Calculated properties

compound, space group, theory, atomic volume [A^3/atom], observed
V₂La₃N₆, "I4/mmm, No. 139", r²SCAN, 13.8, volume = 14.01 Å³/atom (diffraction)
Ca₃AsCl₃, "Pm3̄m, No. 221", r²SCAN, 27.1, -
CeSrH₄, "P4/mmm, No. 123", GGA-PBEsol, 14.4, -
GdLa₃O, "Pm3̄m, No. 221", r²SCAN, 28.2, -